Crystal  Symmetry  Case  Functional  Result  experiment
La3N6Ta2  #139  -  r²SCAN, from the optical spectrum  plasma energy of the free electrons 2.84 eV  -
Bi7NbO21Ti4  #5  -  r²SCAN+rVV10  density 8.18 g/cm³; energy above competing phases 0 meV/atom; cohesive energy 5.47 eV/atom  -
AsAuO4  #15  -  r²SCAN+rVV10  largest acousto-optic figure of merit for longitudinal sound 51.04 10⁻¹⁵ s³/kg; largest Brillouin figure n⁷p²/ρv 516 10⁻⁹ m² s/kg; change of the mean refractive index with pressure 27.18 10⁻³ per GPa  -
monoclinic hafnia  -  -  G0W0 with spin-orbit coupling  theoretical band gap 6.2 eV  band gap 5.9 eV
stannite CuGaS4Zn2  -  -  strained cells' stresses (r²SCAN)  longitudinal modulus, as AMSET was given it 132 GPa  -
CuGa3Li4  #160  spin-orbit: if heavy  phonons alone in r²SCAN, at 300 K  phonon-limited resistivity at 300 K 9.30 μΩ cm; mean free path of electrons at 300 K in r2SCAN, with any correction for spin-orbit coupling 13.1 nm  -
B4 magnesium selenide  -  (11-20) slab  DFT-r2SCAN  surface energy 0.5 J/m2  -
LiGd2RuO6  P21/c  -  DFT-r2SCAN  largest atomic moment 6.86 μB; magnetisation 0.00 T; lead of parallel spins over the best other order -13 meV per magnetic atom  -
Ba4O12TiZr3  #123  (201) slab  DFT-r2SCAN  surface energy 1.3 J/m2  -
C3HfNb2  #164  -  DFT-r2SCAN  bulk modulus 289 GPa  -
Co3Fe2Ga  #164  -  DFT-r2SCAN  density 8.67 g/cm³; energy above competing phases 5 meV/atom; cohesive energy 4.64 eV/atom; states at Fermi level 0.19 per eV per atom  -
InS3Sc  #36  -  r²SCAN+rVV10  volume 23 Å³/atom  -
NaCl-type yttrium monosulfide  -  -  r²SCAN+rVV10, from the Fermi surface  mean plasma frequency 6.99 eV  -
C3La2N6  #167  -  DFT-HSE06  formation energy -0.8 eV/atom  C3La2N6 (phase not stated): formation enthalpy -229 kcal/mol (298 K)
In2P4SnZn  #82  -  G0W0@r²SCAN (with r²SCAN's spin-orbit coupling added)  theoretical least direct gap by G0W0 with spin-orbit coupling 1.50 eV; theoretical excess of the least direct gap over the band gap by G0W0 with spin-orbit coupling 0.00 eV  -
1T-zirconium disulfide  -  -  r²SCAN+rVV10  volume 23 Å³/atom  -